| Compound | Space group | Case | Functional | Result | measured |
|---|---|---|---|---|---|
| La3ScGe3 | P-6m2 | Zr at the Sc position, 1 in every 4 substituted | RPBE | DOS near E_F (about ±0.4 eV) 0.706 states/eV per atom | - |
| LiNbO3-type MgSiO3 | - | - | MACE-MPA-0 (machine-learned potential) | elastic constant C44 120.2 GPa; Poisson's ratio (Hill) 0.243; aggregate compressional wave velocity V_P 10.12 km s⁻¹; transverse sound velocity v_t of the polycrystalline aggregate 5.892 km s⁻¹; Θ_D (elastic) 947.9 K | MgSiO3 (Pbca): Poisson's ratio = 0.215 (295 K, Voigt-Reuss-Hill average of measured elastic constants); MgSiO3 (bridgmanite, Pnma): transverse speed of sound = 6.69 km/s; MgSiO3 (enstatite, Pbca): Debye temperature = 719 K; MgSiO3 (perovskite, Pnma): longitudinal speed of sound = 11.1 km/s (298 K) |